At the GGA-PBEsol level, rock-salt CaO [Fm-3m] shows an atomic volume of 13.6 A^3/atom. Measurements on it find a volume of 13.92 Å³/atom (300 K, diffraction).
At the RPBE+D3 level, the (11-20) face of Li4Mg2AuGa [R3m, no. 160] (thickness t = 11.5 Å) shows a work function of 3.67 eV.
According to LDA, YInSc2N4 [Pmm2, no. 25] has an average bond length from In to its 6 closest atoms of 2.336 Å.
At the PET-OMAD-S (machine-learned potential) level, a neutral vacant Mo site in ordered W0.5Mo0.5Si2 [C2/m, no. 12] (36-atom supercell, elemental reference states) shows a formation enthalpy of 3.90 eV.
At the LDA level, Cd substituting for In (11-fold site) in Ag3In4 [Amm2] (12.5% Cd) (remark: doubtful) shows an average DOS within approximately ±0.4 eV of the Fermi level of 0.306 states/eV per atom.
At the MACE-MPA-0 (machine-learned potential) level, PtPdGe2 [Pmn21, no. 31] shows a B_0 of 129 GPa.
At the LDA level, Zn2SiGeP4 [I-4] shows an atomic volume of 18.7 A^3/atom.
At the GGA-PBE level, the (010) face of TiSnO4 [Cmmm, no. 65] (thickness t = 10.0 Å) shows a calculated min. direct gap of 1.675 eV.
According to RPBE, the (010) face of Pt4InSb [C2/m, no. 12] (thickness t = 5.9 Å) has an average DOS within approximately ±0.2 eV of the Fermi level of 0.628 states/eV per atom.
At the r²SCAN level, the (010) face of TiSiN2O [Cc, no. 9] (thickness t = 8.7 Å) shows an electron affinity (EA) of 3.17 eV.
According to PBE+D3(BJ), InGaSSe [R3m, no. 160] has a lowest optical phonon frequency at Γ (imaginary shown as negative) of 49.73 cm^-1.
At the r²SCAN level, the (110) face of lithium aluminum hydride (LiAlH4) [P-43m, no. 215] (thickness t = 11.3 Å) shows an ionization energy of 7.46 eV.
At the r2SCAN+D3(BJ) level, BiSbSeTe2 [P21/m] shows a calculated largest energy gap near the Fermi level of 0.358 eV and a calculated occupied-unoccupied gap of 0.358 eV.
At the LDA level, a sheet of GeSb2Te4 (remark: doubtful) shows an electron affinity (EA) of 4.96 eV.
According to SevenNet-l3i5 (machine-learned potential), RbO [Immm, no. 71] has an atomic volume of 23.4 A^3/atom.
According to LDA, a freestanding sheet of Sb8Se6TeS5 has an ionization energy of 5.29 eV.